Relaxed structures from a DFT study of interstitial As in ZrSiO4 (I41/amd)

They can include metastable forms and reference structures, such as a clean host or a free molecule. Learned potentials proposed many of the starting structures, and made any amorphous part.

A periodic cell (AsO64Si16Zr16, charge -3), relaxed in r2SCAN with forces of up to 0.33 eV/Å left:
97
Lattice="6.6226 -6.6226 5.988 6.6226 6.6226 5.988 -6.6226 -6.6226 5.988" pbc="T T T"
O 1.186 -1.725 2.687
O -1.246 -1.635 2.696
O 1.229 0.935 3.24
Zr 3.319 1.616 3.75
Si -0.024 -1.646 3.766
O 3.284 -2.947 4.183
O 3.351 -0.524 4.163
O 3.984 3.708 4.257
O -0.014 -2.895 4.811
O -0.092 -0.473 4.883
Zr 0.025 -4.981 5.226
Si 3.297 -1.721 5.248
O -2.056 -5.055 5.612
O -4.489 -5.006 5.692
O 2.1 -5.005 5.671
O 4.522 -4.995 5.65
O 2.105 1.392 5.743
O 4.53 1.563 5.665
O 2.076 -1.701 6.317
O 4.512 -1.709 6.316
Si -3.232 -5.015 6.731
Si 3.324 -5.007 6.74
Zr -0.043 -1.64 6.74
Zr 6.568 4.997 6.743
Zr 6.607 -1.595 6.758
Si 3.334 1.553 6.754
O 6.551 -6.17 7.102
O 6.651 -3.782 7.115
O 6.477 0.542 7.052
O 0.026 -6.193 7.167
O 0.019 -3.761 7.166
O 6.605 2.921 7.162
O -3.058 -3.786 7.739
O -3.245 -6.213 7.818
O 3.311 -6.208 7.828
O 3.321 -3.784 7.81
O 3.327 2.808 7.794
O 3.369 0.374 7.868
Zr 3.286 -8.315 8.219
Si 0.037 -4.98 8.238
Si 6.615 1.676 8.205
Zr -3.361 -8.289 8.259
Si 6.723 -4.983 8.264
Zr 3.299 -1.707 8.252
O 7.645 -1.041 8.464
O 5.345 -1.68 8.646
O -1.207 -1.591 8.6
O -1.23 -8.317 8.669
O 1.219 -8.293 8.676
O 1.214 -1.668 8.672
O -1.16 -5.033 9.322
O 1.267 -4.967 9.299
O 5.43 -4.963 9.29
O 5.415 1.652 9.296
O 7.849 1.682 9.267
Si -0.004 -8.299 9.733
As 8.118 -3.205 9.715
Si -0.035 -1.658 9.718
Si 6.587 -1.646 9.737
Zr 3.328 1.611 9.736
Zr 9.94 1.585 9.717
Zr 3.357 -5.001 9.753
O 3.314 -9.544 10.151
O 3.274 -7.096 10.17
O 3.26 -2.909 10.202
O 3.288 -0.477 10.173
O 9.902 -0.49 10.182
O -0.007 -9.522 10.788
O 0.012 -7.075 10.8
O 0.038 -2.867 10.797
O -0.047 -0.437 10.788
O 6.622 -0.405 10.828
O 5.992 -2.707 11.005
Si 3.297 -8.327 11.233
Zr -0.015 -4.944 11.21
Zr 6.679 -4.914 11.175
Si 9.929 -1.777 11.209
Zr 0.008 -11.588 11.252
Si 3.264 -1.675 11.265
O 4.534 -5.021 11.647
O 2.087 -5.01 11.676
O 2.074 -8.373 12.295
O 4.516 -8.31 12.285
O 2.02 -1.663 12.307
O 8.718 -1.732 12.341
O 11.113 -1.609 12.372
O 4.4 -1.54 12.416
Si 3.326 -5.005 12.727
Zr 6.535 -1.668 12.71
O 6.629 -6.194 13.168
O 6.69 -3.756 13.161
O 3.339 -6.209 13.811
O 3.329 -3.767 13.779
Si 6.646 -4.978 14.225
Zr 3.233 -8.354 14.276
O 5.414 -4.956 15.287
O 7.862 -4.998 15.307

A periodic cell (AsO64Si16Zr16, charge +4, atomic moments summing to 0.9 μB), relaxed in r2SCAN with forces of up to 0.22 eV/Å left:
97
Lattice="6.6226 -6.6226 5.988 6.6226 6.6226 5.988 -6.6226 -6.6226 5.988" pbc="T T T"
O 1.208 -1.702 2.617
O -1.227 -1.718 2.673
Si 0.063 -1.725 3.747
Zr 3.386 1.558 3.85
O 3.251 -2.901 4.153
O 3.298 -0.475 4.172
O 0.01 -0.419 4.723
O 0.031 -2.9 4.831
Zr 0.014 -4.99 5.247
Si 3.271 -1.701 5.23
O -4.551 -5.141 5.631
O 4.57 -4.825 5.65
O 2.118 -5.084 5.707
O -2.097 -4.899 5.704
O 2.105 1.621 5.686
O 4.545 1.587 5.694
O 2.071 -1.656 6.306
O 4.497 -1.717 6.289
Zr 6.539 -1.602 6.597
Zr 6.666 4.829 6.638
Si -3.344 -5.068 6.691
Si 3.359 -4.897 6.708
Zr 0.021 -1.678 6.722
Si 3.312 1.6 6.76
O 6.481 -6.257 7.063
O -0.038 -6.2 7.133
O 6.834 -3.69 7.054
O 6.598 2.815 7.147
O 0.027 -3.756 7.159
O 6.673 0.388 7.188
O -3.731 -3.746 7.704
O 3.732 -6.182 7.769
O 3.204 -3.773 7.844
O 3.323 0.397 7.824
O 3.319 2.824 7.825
O -3.276 -6.163 7.86
Zr 3.222 -8.421 8.208
Zr -3.312 -8.294 8.222
Si -0.019 -4.985 8.208
Si 7.908 -3.695 8.218
Zr 3.3 -1.661 8.229
Si 6.629 1.618 8.254
As 5.506 -6.177 8.447
O -1.238 -8.296 8.622
O 1.205 -8.232 8.621
O -1.19 -1.7 8.624
O 1.234 -1.652 8.636
O 5.424 -1.66 8.598
O 7.845 -2.088 8.731
O 1.196 -5.066 9.29
O -1.239 -4.921 9.282
O 5.306 -4.709 9.308
O 5.409 1.641 9.323
O 7.854 1.651 9.318
O 7.894 -4.806 9.354
Si -0.026 -8.281 9.679
Si 0.03 -1.676 9.705
Zr 3.316 1.63 9.734
Zr 9.938 1.665 9.742
Zr 3.174 -4.874 9.837
Si 6.53 -1.706 9.756
O 3.337 -7.041 10.102
O 9.995 -2.914 10.101
O 9.958 -0.469 10.134
O 3.366 -0.434 10.136
O 3.233 -9.496 10.16
O 3.293 -2.851 10.172
O 0.005 -9.493 10.742
O 6.684 -0.454 10.74
O -0.07 -7.057 10.758
O 0.052 -2.922 10.758
O 6.51 -2.893 10.846
O -0.013 -0.475 10.78
Zr 0.008 -11.596 11.165
Si 3.284 -8.246 11.212
Zr -0.011 -4.994 11.227
Si 9.961 -1.709 11.202
Si 3.326 -1.621 11.227
Zr 6.627 -4.952 11.271
O 4.512 -4.979 11.66
O 2.067 -4.942 11.683
O 4.519 -8.29 12.289
O 2.079 -8.173 12.313
O 8.731 -1.69 12.282
O 11.164 -1.744 12.294
O 2.101 -1.627 12.286
O 4.533 -1.622 12.299
Si 3.311 -4.946 12.74
Zr 6.605 -1.661 12.711
O 6.606 -6.203 13.121
O 6.641 -3.763 13.148
O 3.295 -6.165 13.815
O 3.317 -3.738 13.803
Zr 3.442 -8.158 14.204
Si 6.624 -4.993 14.21
O 5.401 -5.003 15.277
O 7.845 -4.991 15.277

A periodic cell (AsO64Si16Zr16, charge -3), relaxed in r2SCAN with forces of up to 0.15 eV/Å left:
97
Lattice="6.6226 -6.6226 5.988 6.6226 6.6226 5.988 -6.6226 -6.6226 5.988" pbc="T T T"
As 1.661 0.258 1.508
O -1.199 -1.625 2.675
O 1.214 -2.08 2.75
Zr 3.307 1.65 3.672
Si 0.015 -1.728 3.752
O 3.34 -2.835 4.15
O 3.298 -0.413 4.184
O 0.08 -0.457 4.773
O -0.097 -2.887 4.887
Si 3.316 -1.645 5.237
Zr -0.007 -4.969 5.251
O 4.458 -4.778 5.526
O -4.406 -4.59 5.486
O -2.079 -4.983 5.6
O 2.081 -4.947 5.664
O 2.076 1.632 5.695
O 4.519 1.622 5.67
O 2.094 -1.685 6.31
O 4.534 -1.628 6.311
Si -3.284 -5.016 6.744
Si 3.347 -4.96 6.703
Zr -0.007 -1.652 6.733
Zr 6.632 -1.669 6.733
Si 3.305 1.64 6.737
Zr 6.626 5.017 6.747
O 5.789 -6.017 7.071
O 6.56 2.849 7.132
O 0.091 -6.18 7.186
O -0.05 -3.748 7.179
O 6.62 -3.714 7.176
O 6.648 0.42 7.171
O 3.223 -6.18 7.78
O -3.307 -3.713 7.789
O 3.358 -3.749 7.789
O 3.312 0.416 7.809
O 3.311 2.874 7.795
O -2.468 -6.015 7.892
Zr 3.337 -8.262 8.213
Zr -3.31 -8.232 8.222
Si 6.594 -5.015 8.223
Zr 3.317 -1.655 8.235
Si 6.623 1.658 8.226
Si -0.039 -4.961 8.264
O -1.18 -8.302 8.656
O 1.253 -8.293 8.677
O 1.218 -1.684 8.657
O -1.221 -1.625 8.659
O 5.404 -1.617 8.656
O 7.839 -1.649 8.684
O 1.229 -4.948 9.302
O 5.407 1.651 9.291
O 7.838 1.658 9.304
O 5.388 -4.985 9.366
O -1.149 -4.777 9.442
O 7.712 -4.582 9.484
Si 0.022 -8.279 9.735
Zr 3.318 -4.969 9.717
Si -0.003 -1.643 9.733
Si 6.608 -1.637 9.746
Zr 3.308 1.7 9.743
Zr 9.935 1.699 9.711
O 3.426 -9.419 10.083
O 3.408 -2.886 10.081
O 9.94 -2.866 10.143
O 3.304 -7.026 10.156
O 3.234 -0.457 10.194
O 9.931 -0.425 10.167
O -0.006 -9.488 10.811
O 0.005 -7.046 10.79
O -0.028 -2.834 10.819
O 0.022 -0.409 10.786
O 6.632 -0.403 10.799
O 6.505 -2.795 10.874
Si 3.327 -8.26 11.21
Zr -0.003 -4.921 11.242
Zr 6.62 -4.923 11.215
Si 3.297 -1.728 11.217
Si 9.915 -1.659 11.221
Zr 0.001 -11.591 11.29
O 2.095 -4.965 11.653
O 4.524 -4.97 11.665
O 2.097 -2.078 12.218
O 2.095 -8.272 12.272
O 4.531 -8.241 12.299
O 8.684 -1.673 12.279
O 11.117 -1.68 12.3
O 4.512 -1.625 12.293
Si 3.31 -4.966 12.731
Zr 6.598 -1.638 12.743
O 6.621 -6.206 13.147
O 6.623 -3.747 13.16
O 3.284 -6.203 13.785
O 3.372 -3.774 13.825
Zr 3.304 -8.291 14.221
Si 6.627 -4.981 14.218
O 5.415 -4.998 15.287
O 7.856 -4.988 15.26

A periodic cell (AsO64Si16Zr16, charge -1), relaxed in r2SCAN with forces of up to 0.41 eV/Å left:
97
Lattice="6.6226 -6.6226 5.988 6.6226 6.6226 5.988 -6.6226 -6.6226 5.988" pbc="T T T"
O -1.125 -2.2 2.596
O 1.269 -1.688 2.669
Zr 3.333 1.643 3.736
Si 0.073 -1.629 3.793
O 3.358 -2.88 4.152
O 3.317 -0.444 4.183
O 0.015 -2.871 4.853
O 0.41 -0.504 5.008
Zr 0.02 -4.955 5.212
Si 3.338 -1.677 5.245
O -2.039 -4.982 5.65
O 2.099 -4.87 5.58
O -4.429 -4.834 5.567
O 4.543 -5.057 5.724
O 4.547 1.649 5.666
O 2.112 1.676 5.667
O 4.57 -1.659 6.302
O 2.168 -1.767 6.371
Si -3.274 -4.959 6.705
Si 3.252 -4.97 6.717
Zr 0.044 -1.661 6.742
Zr 6.631 -1.673 6.735
Si 3.327 1.638 6.735
Zr 6.633 4.962 6.74
O 7.128 -6.081 6.945
O 6.639 -3.744 7.128
O 6.715 2.825 7.084
O 0.01 -6.192 7.154
O 0.005 -3.76 7.153
O 6.647 0.411 7.154
O 2.875 -6.155 7.744
O -3.301 -6.192 7.767
O -3.263 -3.761 7.802
O 3.341 -3.773 7.813
O 3.329 0.411 7.793
O 3.292 2.85 7.804
Zr -3.31 -8.285 8.209
Zr 3.238 -8.291 8.208
Si -0.008 -4.972 8.222
Si 6.746 -5.007 8.152
Zr 3.331 -1.687 8.233
Si 6.657 1.651 8.202
O -1.238 -8.258 8.648
O 1.164 -8.348 8.604
O -1.224 -1.668 8.636
O 1.223 -1.669 8.669
O 5.417 -1.661 8.662
O 7.856 -1.677 8.672
As 5.281 -6.788 8.866
O -1.231 -4.995 9.287
O 7.882 -4.963 9.319
O 1.173 -4.887 9.336
O 5.46 -4.716 9.27
O 5.433 1.639 9.273
O 7.87 1.666 9.273
Si -0.016 -8.274 9.717
Zr 3.237 -5.001 9.723
Si -0.015 -1.657 9.721
Si 6.635 -1.669 9.734
Zr 3.347 1.674 9.709
Zr 9.954 1.651 9.719
O 3.346 -9.464 10.123
O 3.314 -2.888 10.141
O 9.965 -2.886 10.139
O 9.919 -0.442 10.143
O 2.849 -7.066 10.229
O 3.311 -0.436 10.153
O -0.002 -9.489 10.786
O -0.004 -7.056 10.786
O -0.04 -2.865 10.804
O 6.639 -2.877 10.817
O -0.029 -0.429 10.768
O 6.639 -0.435 10.79
Zr 0.064 -11.582 11.207
Si 3.243 -8.271 11.224
Zr 0.011 -4.968 11.22
Si 3.31 -1.668 11.21
Si 9.935 -1.666 11.21
Zr 6.669 -4.98 11.252
O 4.547 -5.057 11.607
O 2.108 -4.92 11.649
O 4.528 -8.198 12.228
O 2.097 -1.702 12.281
O 4.536 -1.66 12.274
O 8.7 -1.712 12.262
O 11.14 -1.637 12.292
O 2.089 -8.395 12.361
Si 3.341 -4.982 12.702
Zr 6.614 -1.656 12.706
O 6.601 -3.762 13.129
O 6.616 -6.187 13.179
O 3.302 -6.196 13.779
O 3.38 -3.76 13.772
Zr 3.319 -8.289 14.203
Si 6.621 -4.961 14.226
O 5.408 -4.954 15.299
O 7.857 -4.956 15.275

A periodic cell (AsO64Si16Zr16, charge +2, atomic moments summing to 0.7 μB), relaxed in r2SCAN with forces of up to 0.32 eV/Å left:
97
Lattice="6.6226 -6.6226 5.988 6.6226 6.6226 5.988 -6.6226 -6.6226 5.988" pbc="T T T"
O 1.216 -1.685 2.64
O -1.225 -2 2.658
Si -0.003 -1.707 3.719
Zr 3.405 1.553 3.872
O 3.319 -2.894 4.145
O 3.287 -0.477 4.174
O 0.043 -2.893 4.832
O -0.003 -0.475 4.821
Zr 0.007 -4.956 5.222
Si 3.283 -1.704 5.232
O -4.53 -5.096 5.602
O 2.08 -4.921 5.612
O 4.521 -5.01 5.712
O -2.09 -4.905 5.706
O 2.106 1.617 5.684
O 4.552 1.593 5.705
O 2.092 -1.689 6.315
O 4.51 -1.684 6.289
Zr 6.537 -1.588 6.588
Si -3.345 -5.065 6.683
Si 3.248 -4.989 6.735
Zr 0.028 -1.668 6.702
Zr 6.66 4.869 6.665
Si 3.307 1.617 6.766
O 6.75 -6.207 7.017
O -0.004 -6.19 7.139
O 6.83 -3.664 7.065
O 6.646 2.807 7.103
O 0.009 -3.749 7.155
O 6.673 0.39 7.18
O -3.723 -3.741 7.705
O 3.009 -6.218 7.768
O 3.295 -3.775 7.816
O 3.318 0.399 7.821
O 3.297 2.845 7.815
O -3.281 -6.163 7.851
Zr -3.319 -8.301 8.207
Zr 3.292 -8.32 8.217
Si -0.003 -4.973 8.211
Si 7.906 -3.694 8.225
Zr 3.306 -1.68 8.233
Si 6.624 1.636 8.23
As 5.666 -6.101 8.429
O -1.238 -8.271 8.626
O 1.21 -8.301 8.635
O -1.192 -1.689 8.627
O 1.24 -1.676 8.637
O 5.44 -1.64 8.606
O 7.86 -2.08 8.741
O 1.18 -4.96 9.325
O -1.244 -4.936 9.267
O 5.402 1.638 9.299
O 7.85 1.663 9.283
O 7.947 -4.787 9.375
O 5.425 -4.624 9.406
Si -0.021 -8.299 9.684
Zr 3.248 -4.937 9.748
Si 0.032 -1.681 9.703
Zr 3.299 1.651 9.713
Zr 9.926 1.667 9.746
Si 6.543 -1.69 9.769
O 3.373 -7.063 10.133
O 10.037 -2.907 10.104
O 9.9 -0.47 10.127
O 3.36 -0.44 10.14
O 3.222 -9.508 10.179
O 3.302 -2.87 10.154
O -0.039 -7.055 10.745
O 6.7 -0.426 10.733
O -0.041 -9.501 10.763
O 0.012 -2.903 10.773
O -0.001 -0.471 10.76
O 6.553 -2.854 10.878
Zr -0.012 -11.632 11.206
Si 3.285 -8.271 11.226
Zr 0.02 -4.972 11.212
Si 9.953 -1.699 11.206
Si 3.331 -1.647 11.217
Zr 6.603 -4.946 11.262
O 2.088 -4.977 11.644
O 4.519 -4.999 11.663
O 4.51 -8.324 12.31
O 2.075 -8.18 12.323
O 8.722 -1.757 12.26
O 2.108 -1.661 12.281
O 4.543 -1.623 12.29
O 11.163 -1.637 12.292
Si 3.305 -4.955 12.721
Zr 6.636 -1.658 12.728
O 6.599 -6.209 13.146
O 6.603 -3.766 13.157
O 3.289 -6.17 13.808
O 3.31 -3.745 13.787
Zr 3.452 -8.153 14.208
Si 6.604 -4.993 14.222
O 5.381 -5.005 15.296
O 7.828 -4.989 15.283

A periodic cell (AsO168Si42Zr42, charge +2, atomic moments summing to 0.8 μB), relaxed in r2SCAN with forces of up to 0.12 eV/Å left:
253
Lattice="-13.2452 0 5.988 -6.6226 -13.2452 0 3.3113 3.3113 14.9701" pbc="T T T"
O -4.533 -8.258 0.325
Si -3.319 -4.936 0.74
O -6.724 -10.344 1.091
O -6.497 -12.839 1.385
O -9.927 -12.804 1.826
O -3.318 -6.15 1.817
O -3.326 -3.719 1.814
Zr -3.401 -1.64 2.237
Si -6.683 -11.42 2.256
Si -6.628 -4.943 2.25
O -1.328 -1.709 2.638
O -7.836 -8.279 2.67
O -5.401 -8.275 2.671
O -5.445 -1.645 2.675
O -12.027 -11.589 3.319
O -5.381 -11.275 3.255
O -7.847 -4.949 3.32
O -5.407 -4.947 3.321
O -7.842 -11.532 3.354
Zr -9.957 -11.579 3.742
Si -6.62 -8.261 3.746
Zr -9.939 -4.971 3.739
Zr -3.319 -4.935 3.75
Si -6.66 -1.651 3.751
O -9.933 -9.502 4.166
O -9.937 -7.064 4.164
O -3.322 -7.012 4.169
O -9.983 -2.876 4.185
O -3.323 -2.857 4.178
O -3.322 -0.423 4.171
O -13.24 -9.507 4.814
O -6.633 -9.475 4.837
O -13.242 -7.075 4.81
O -6.618 -7.043 4.816
O -6.624 -2.868 4.821
O -0.075 -0.502 4.771
O -6.634 -0.433 4.824
Zr -13.238 -11.585 5.236
Si -9.934 -8.283 5.239
Zr -13.258 -5.015 5.217
Zr -6.627 -4.96 5.242
Si -3.315 -1.637 5.247
Zr -6.642 -11.54 5.278
Si -9.974 -1.657 5.252
O -15.321 -11.531 5.633
O -17.776 -11.567 5.731
O -11.149 -11.592 5.665
O -8.709 -11.593 5.67
O -11.17 -4.999 5.665
O -8.722 -4.998 5.657
O -2.103 -4.99 5.675
O -4.541 -4.946 5.674
O -11.154 -8.294 6.311
O -8.713 -8.283 6.31
O -15.335 -8.246 6.306
O -4.533 -8.249 6.315
O -8.707 -1.695 6.29
O -4.529 -1.647 6.316
O -2.1 -1.629 6.327
O -11.164 -1.667 6.381
Si -9.931 -11.599 6.741
Si -16.498 -11.501 6.736
Zr -13.241 -8.292 6.736
Zr -6.627 -8.253 6.747
Si -9.942 -5.041 6.719
Si -3.321 -4.964 6.746
Zr -13.347 -1.781 6.677
Zr -6.573 -1.652 6.725
O -13.291 -3.8 7.129
O 0.02 0.438 7.132
O -13.232 -10.375 7.164
O -6.618 -10.376 7.155
O -13.242 -6.216 7.16
O -6.628 -6.174 7.162
O -6.639 -3.734 7.169
O -6.613 0.434 7.168
O -9.923 -10.381 7.809
O -16.484 -10.286 7.814
O -9.945 -6.233 7.812
O -3.327 -6.181 7.82
O -9.926 -3.824 7.797
O -3.302 -3.74 7.813
O -3.305 0.429 7.809
O -9.731 0.548 7.837
Si -13.196 -11.59 8.234
Zr -9.935 -8.308 8.236
Zr -3.309 -8.272 8.242
Zr -16.552 -8.205 8.224
Si -13.255 -5.005 8.236
Si -6.628 -4.959 8.239
Zr -9.735 -1.824 8.165
Zr -3.291 -1.653 8.248
Si 0.012 1.644 8.229
O -14.465 -8.276 8.663
O -12.024 -8.303 8.663
O -7.841 -8.279 8.658
O -5.403 -8.275 8.656
O -5.361 -1.655 8.662
O -1.2 -1.651 8.663
O -7.769 -1.634 8.653
O -12.201 -2.057 8.774
As -11.674 -0.213 8.801
O -14.398 -11.552 9.337
O -11.986 -11.598 9.307
O -14.477 -4.98 9.302
O -12.036 -4.972 9.308
O -7.851 -4.97 9.308
O -5.408 -4.958 9.308
O -1.208 1.642 9.296
O 1.226 1.65 9.301
Si -13.243 -8.3 9.733
Si -6.62 -8.278 9.73
Zr -9.939 -5.018 9.742
Zr -3.311 -4.962 9.733
Si -6.56 -1.65 9.745
Si 0.018 -1.656 9.741
Zr -3.286 1.647 9.73
Zr -16.404 -11.41 9.764
Si -13.499 -1.825 9.807
O -9.865 -2.887 10.128
O -9.975 -0.435 10.14
O -9.925 -9.512 10.16
O -16.519 -9.424 10.174
O -9.94 -7.078 10.162
O -3.304 -7.056 10.16
O -3.3 -2.872 10.158
O -3.296 -0.434 10.16
O -13.243 -9.511 10.815
O -6.618 -9.498 10.801
O -13.242 -7.083 10.808
O -6.619 -7.06 10.805
O -6.612 -2.872 10.803
O -6.6 -0.427 10.804
O 0.012 -0.434 10.806
O -13.455 -2.962 10.91
Si -9.932 -8.297 11.236
Si -3.302 -8.277 11.222
Zr -6.621 -4.97 11.228
Si -9.936 -1.69 11.224
Si -3.304 -1.654 11.231
Zr 0.002 1.658 11.223
Si -16.55 -8.204 11.252
Zr -13.26 -5.031 11.26
Zr -6.572 1.656 11.252
O -17.762 -11.586 11.604
O -11.156 -4.961 11.649
O -4.533 -4.951 11.647
O -2.09 -4.947 11.647
O -15.326 -11.564 11.654
O -8.718 -4.983 11.651
O -4.514 1.657 11.656
O -2.081 1.658 11.651
O 2.083 1.681 11.663
O -11.151 -8.289 12.307
O -8.711 -8.28 12.304
O -4.516 -8.279 12.305
O -15.331 -8.24 12.315
O -11.184 -1.704 12.253
O -4.53 -1.65 12.299
O -2.09 -1.652 12.306
O -8.719 -1.632 12.284
Si -16.568 -11.589 12.718
Zr -13.237 -8.296 12.742
Zr -6.625 -8.279 12.719
Si -9.935 -4.968 12.726
Si -3.31 -4.943 12.712
Zr -6.618 -1.659 12.729
Zr -0.004 -1.654 12.72
Si -3.296 1.663 12.727
Zr -13.257 -1.69 12.765
O -6.645 -10.363 13.14
O -6.634 -3.748 13.143
O -0.02 0.439 13.144
O -13.24 -10.379 13.158
O -13.239 -6.205 13.161
O -6.604 -6.191 13.155
O -13.233 -3.769 13.188
O -6.625 0.434 13.152
O -16.572 -10.368 13.785
O -9.934 -10.365 13.798
O -9.939 -6.186 13.798
O -3.301 -6.17 13.773
O -9.93 -3.742 13.791
O -3.315 -3.732 13.797
O -9.95 0.429 13.775
O -3.314 0.445 13.798
Zr -9.926 -8.273 14.225
Zr -3.296 -8.237 14.17
Si -13.239 -4.992 14.246
Si -6.622 -4.965 14.219
Zr -9.927 -1.657 14.219
Zr -3.313 -1.635 14.22
Si -6.635 1.648 14.231
Si -0.044 1.662 14.202
O -7.822 -8.272 14.641
O -12.017 -1.65 14.643
O -7.844 -1.655 14.641
O -5.406 -1.652 14.646
O -1.227 -1.64 14.643
O -14.461 -8.292 14.655
O -12.019 -8.287 14.657
O -5.365 -8.329 14.662
O -14.464 -4.99 15.306
O -12.019 -4.99 15.312
O -7.839 -4.97 15.294
O -5.4 -4.946 15.289
O -7.858 1.652 15.297
O -5.42 1.653 15.304
O -1.248 1.67 15.29
O 1.186 1.667 15.268
Si -13.242 -8.287 15.727
Si -6.606 -8.279 15.714
Zr -9.93 -4.968 15.719
Zr -3.317 -4.912 15.705
Si -6.626 -1.652 15.719
Zr -9.941 1.66 15.716
Zr -3.347 1.664 15.713
O -16.552 -9.497 16.143
O -9.928 -9.499 16.142
O -9.922 -7.06 16.141
O -9.932 -2.871 16.135
O -3.312 -2.852 16.147
O -9.935 -0.429 16.14
O -3.318 -0.417 16.145
O -13.246 -9.503 16.806
O -13.244 -7.069 16.804
O -6.599 -7.059 16.786
O -13.236 -2.879 16.79
O -6.623 -2.871 16.793
O -6.633 -0.434 16.795
Si -9.932 -8.278 17.21
Zr -13.245 -4.969 17.22
Zr -6.621 -4.964 17.211
Si -9.935 -1.653 17.208
Zr -6.646 1.654 17.228
O -11.152 -4.975 17.642
O -8.71 -4.974 17.637
O -8.726 1.678 17.655
O -4.567 1.661 17.655
O -15.335 -8.282 18.302
O -11.149 -8.285 18.282
O -11.153 -1.662 18.284
O -8.721 -1.658 18.288
Zr -13.228 -8.272 18.713
Si -9.93 -4.982 18.707
Si -9.945 1.678 18.719
O -13.257 -6.182 19.144
O -13.249 -3.74 19.132
O -6.653 2.888 19.176
O -9.956 0.436 19.782
O -9.938 2.869 19.842
Si -13.247 -4.953 20.207
O -12.032 -1.648 20.627
